DFT results

According to MACE-MPA-0 (machine-learned potential), rhombohedral KSn₄P₃O₁₂ (R3c, #161) has an average volume per atom of 18.4 Å^3/atom. In experiments on it, the volume is 16.74 Å³/atom (293 K, diffraction).

According to SevenNet-0 (machine-learned potential), monoclinic Sb₄Se₃Te₃ (C2/m, #12) has an average volume per atom of 31.8 Å^3/atom.

At the SevenNet-l3i5 (machine-learned potential) level, hexagonal ScIn₂GaO₆ (P6̄m2, #187) shows an average volume per atom of 12.6 Å^3/atom.

According to EAM (force field), tetragonal FeCoNi (I4mm, #107) has an average volume per atom of 11.2 Å^3/atom.